DFT results

PET-OMAD-S (machine-learned potential) gives tetragonal Pb₂STe (P4/mmm, No. 123) an atomic volume of 30.0 A^3/atom. PBE gives Zn2SeTe (P3m1) a hole conductivity effective mass (directional harmonic mean) of 0.225 m0. PBE gives YSc2GaN4 (P4/mmm) (on the lattice of YSc2InN4) a K0 of 132 GPa. PBEsol gives monoclinic Cd₃ZnS₄ (Pm, No. 6) a shortest Cd nearest-neighbour distance of 2.493 angstrom and a maximum first-shell Cd–neighbour separation r_max of 2.544 angstrom. SevenNet-l3i5+D3(BJ) (machine-learned potential) predicts that orthorhombic Sn₂ZnO₃ (Cmm2, No. 35) (remark: without LO-TO splitting) has a highest Γ-point phonon frequency of 564 cm-1. PET-OMat-S (machine-learned potential) predicts that rhombohedral SnSi₃ (R3m, No. 160) (fixed GeSi₃ cell) has a lowest optical phonon frequency at Γ (imaginary shown as negative) of 40.34 cm-1. HSE06@PBE gives hexagonal KSrCO₃F (P-6m2, No. 187) ([0001] axis strained by +1.5%, remaining dimensions unchanged) a theoretical bandgap of 5.93 eV. When unstrained KSrCO3F (P-6m2) is measured, the optical gap is 6.36 eV (single crystal, UV transmission cut-off wavelength). PBE+U predicts that cubic YMn₄Co₃O₁₂ (Im-3, No. 204) has a total magnetic moment per atom of 1.10 μ_B/atom. r2SCAN+D3(BJ) predicts that PHF2 (P212121) (-0.75% biaxial strain in the (001) plane) has an a of 4.234 angstrom, a unit-cell parameter b of 6.052 angstrom, a length of lattice vector c of 7.520 angstrom, a calculated density of 2.412 g/cm3, a mean distance to the closest neighbouring atom of 1.507 angstrom and a shortest F nearest-neighbour distance of 1.599 angstrom. PBE predicts that K2AgBiI6 (Fm-3m) (at 2 GPa) has a me* of 0.20 m0. PBEsol gives a sheet of HfSn3S8 a VBM depth below vacuum of 6.74 eV. PET-MAD-S 1.6+D3(BJ) (machine-learned potential) predicts that hexagonal WSTe (P-6m2, No. 187) (remark: without LO-TO splitting) has a highest Γ-point phonon frequency of 409 cm-1. r2SCAN+D3(BJ) predicts that a 2D sheet of dibismuth tritelluride has a VBM depth below vacuum of 5.62 eV. MACE-MPA-0+D3(BJ) (machine-learned potential) gives monoclinic diantimony trisulfide (C2/m, No. 12) (+3% biaxial strain parallel to (001), zero out-of-plane strain) an elastic strain energy of 9.105 meV/atom and an average of the two in-plane principal stresses (tension taken as positive) of 1.769 GPa. LDA predicts that cubic AlB₃P₄ (P-43m, No. 215) (+1.5% [111] uniaxial strain) has an atomic volume of 13.6 A^3/atom. PBE+D3(BJ) predicts that Ga4TeSe2S (P3m1) has an a of 3.815 angstrom, a length of lattice vector c of 15.91 angstrom, a calculated density of 4.938 g/cm3 and a mean distance to the closest neighbouring atom of 2.466 angstrom.